First-principles data

* CdGeSb2Te5 in P3m1, trigonal, +1% (0001) biaxial strain: rev-vdW-DF2 lattice parameter a 4.363 angstrom, c-axis lattice parameter 16.69 angstrom, crystallographic density Dx 6.435 g/cm^3, mean distance to the closest neighbouring atom 3.026 angstrom, minimum first-shell coordination distance d_min of Cd 3.037 angstrom, maximum first-shell Cd–neighbour separation r_max 3.047 angstrom
* NiFe in Fd-3m: r2SCAN (remark: doubtful: it includes the strain energy of another functional's geometry) enthalpy of formation 0.00 eV/atom
* ordered In0.5Al0.5N in Pmn2_1, orthorhombic: PBE (remark: without LO-TO splitting) highest Γ-point phonon frequency 704 cm^-1
* AgCu in P3m1, trigonal, -2.25% (11-20) biaxial strain: LDA V/N 13.5 Å3/atom
* löllingite-type RuAs2: HSE06 calculated band gap 1.09 eV; vs measured: band gap 0.69 eV (powder, temperature-dependent resistivity)
* SnGeIn2Te5 in R3m, rhombohedral: rSCAN density of states within about 0.2 eV of the Fermi energy 0.285 states/eV per atom
* thorianite (ThO2), +2% (001) biaxial strain: PBEsol hole effective mass mh* harmonically averaged over directions 1.240 m₀, total energy per atom referenced to zero strain 13.98 meV per atom, mean biaxial stress (tension positive) 7.909 GPa
* VHfCN in P4/mmm, tetragonal, -2% (001) biaxial strain: MACE-MPA-0 (machine-learned potential) total energy per atom referenced to zero strain 16.97 meV per atom, mean biaxial stress (tension positive) -13.29 GPa
* BaSrHf2O6 in P4/mmm: PBEsol V/N 14.0 Å3/atom
* shandite-type Ni3Sn2S2 in R-3m, rhombohedral, at 20 GPa: PBE calculated band gap 0.00 eV; vs measured: Ni3Sn2S2 (R-3m) at ambient pressure: band gap 0 eV (metallic, no gap)
* Ga3Al3N4As2 in Cm, monoclinic: LDA (remark: doubtful: it includes the strain energy of another functional's geometry) enthalpy of formation -0.60 eV/atom
* CsGeCl3 in R3m, rhombohedral: r2SCAN calculated band gap 2.32 eV
* HfGeSi2O8 in P2: PBE calculated band gap 3.24 eV
* Ba2NbTiO6 in P4/mmm, tetragonal, under +5.4% shear between [100] and [001]: vdW-DF-C09 calculated band gap 0.00 eV
* CaZrNi4Ge4 in C2/m: PET-OMat-S (machine-learned potential) B0 121 GPa
* ordered W0.5Mo0.5Te2 in P-6m2, hexagonal: optB88-vdW hole effective mass mh* harmonically averaged over directions 1.199 m₀
* AlB2-type ZrB2: r2SCAN V/N 10.3 Å3/atom; vs measured: volume 10.18 Å³/atom (diffraction)
* K5AuAs2 in P6_3/mmc, hexagonal, -0.8% (10-10) biaxial strain: HSE06@PBE calculated band gap 1.06 eV
* CdHg2S3 in C2, monoclinic: PBEsol (remark: doubtful) mean distance to the closest neighbouring atom 2.399 angstrom, unit-cell parameter b 4.213 angstrom, conventional-cell β 94.30 degrees
* Cd3SSeTe in P3m1, trigonal, biaxially strained by -3% in the (11-20) plane, cell otherwise fixed: PBEsol mean distance to the closest neighbouring atom 2.560 angstrom, minimum first-shell coordination distance d_min of Se 2.568 angstrom, maximum first-shell Se–neighbour separation r_max 2.595 angstrom
* Zn2GeSiN4 in P2_1, monoclinic, under +6.75% shear between [001] and [010]: PBE electron effective mass 0.27 m₀
* WMoO6, sheet: PBE (remark: doubtful: it includes the strain energy of another functional's geometry) enthalpy of formation -1.99 eV/atom
* TiNBr in Cmmm, orthorhombic, at 6 GPa: HSE06 calculated band gap 0.00 eV
* 3R-MoS2: HSE06@PBE calculated direct gap Eg,dir 2.227 eV
* GeC in P6_3/mmc, hexagonal: LDA V/N 15.5 Å3/atom
* HgO2 in Pa-3: PBE crystallographic density Dx 8.737 g/cm^3, mean distance to the closest neighbouring atom 1.793 angstrom, lattice parameter a 5.613 angstrom, average O-site bond length (first coordination sphere) 1.460 angstrom
* Fe6CoPt5 in P4/mmm, tetragonal: MACE-MPA-0 (machine-learned potential) enthalpy of formation -0.19 eV/atom
* rock-salt GaN in Fm-3m, cubic: PBE νH 0.224, polycrystalline longitudinal sound velocity 7.445 km/s, polycrystalline transverse sound velocity 4.442 km/s, elastic-constant Debye temperature TD 682.9 K; vs measured: GaN (P63mc): Poisson's ratio 0.18 (single crystal, 298 K), longitudinal speed of sound 7.8 km/s (from the single-crystal elastic constants), transverse speed of sound 4.44 km/s (from the single-crystal elastic constants), Debye temperature 600 K (298 K)
* RuCoNi2Al4 in R-3m, rhombohedral, -1.6% (0001) biaxial strain: PBE V/N 12.1 Å3/atom
* KMoAl2F6 in Fm-3m, cubic: LDA magnetic moment per atom 0.30 Bohr magnetons per atom
* zinc-blende CdSe in F-43m: GW (G0W0@LDA) calculated band gap 1.02 eV; vs measured: band gap 1.7 eV (zincblende, 300 K)
* WNBr, atomically thin sheet: RPBE density of states within about 0.2 eV of the Fermi energy 0.571 states/eV per atom